## rubidium magnesium hydride (RbMgH₃) (R-3m)
r2SCAN results
mean atomic volume: 15.1 Å³ per atom

## wurtzite magnesium telluride (P6₃mc), pressure: 4 GPa
PET-MAD-S 1.6+D3(BJ) (machine-learned potential) results
mean atomic volume: 30.2 Å³ per atom
experiment: MgTe (P63mc) at ambient pressure: volume 33.00 Å³/atom (diffraction)